Calculated properties

formula, symmetry, case, experiment, functional, remark, result
cubic perovskite magnesium titanium trioxide, -, -, "MgTiO3 (R-3): highest zone-centre phonon 714 cm⁻¹ (powder, 293 K, Raman spectroscopy)", rigid-ion Morse (force field), without LO-TO splitting, ω_max(Γ) 788 cm⁻¹
V6AlAs, Pm-3, -, -, DFT (LDA), doubtful: it includes the strain energy of another functional's geometry, ΔEf -0.30 eV per atom
Fe₄Co₅Pt, Cmmm, under uniaxial strain of +0.5% in the [001] direction, -, PET-OMat-S (machine-learned potential), -, energy relative to the unstrained structure 0.129 meV/atom; stress along the uniaxial loading direction (positive for tension) 0.692 GPa
Ca₂TiTaO₆, I4/m, -, -, MACE-MPA-0 (machine-learned potential), without LO-TO splitting, ω_max(Γ) 722 cm⁻¹